Computed values

According to DFT-PBEsol, Ag2Bi2S3Te3 (space group Cm) has a volume of 28.0 Å³/atom.
Experimentally, BN (F-43m) has a volume of 5.91 Å³/atom (diffraction). At the DFT (LDA) level, BN (space group P-6m2) shows a volume of 8.6 Å³/atom.
At the PET-OMat-S (machine-learned potential) level, ordered Ge1.5Si1.5N4 (space group C2) shows a volume of 10.7 Å³/atom.
Experiment gives CsCl (Fm-3m) a volume of 43.24 Å³/atom (diffraction). According to DFT-PBEsol, rock-salt CsCl (space group Fm-3m) has a volume of 41.1 Å³/atom.
According to DFT-PBEsol, ordered SnS0.5Se0.5 (space group R-3m) has a volume of 24.9 Å³/atom.
Measurements on unstrained CaSO4 (Cmcm) find a volume of 12.72 Å³/atom (diffraction). At the PBEsol+D3(BJ) level, CaSO4 (space group F-43m) (+2% uniaxial strain along [111]) shows a volume of 25.1 Å³/atom.
According to rev-vdW-DF2, PbSnSSe (space group Amm2) has a volume of 26.5 Å³/atom.
Measurements on unstrained GaN (P63mc) find a volume of 11.52 Å³/atom (diffraction). At the Stillinger-Weber (force field) level, GaN (-1% uniaxial strain along [1-100]) shows a volume of 11.4 Å³/atom.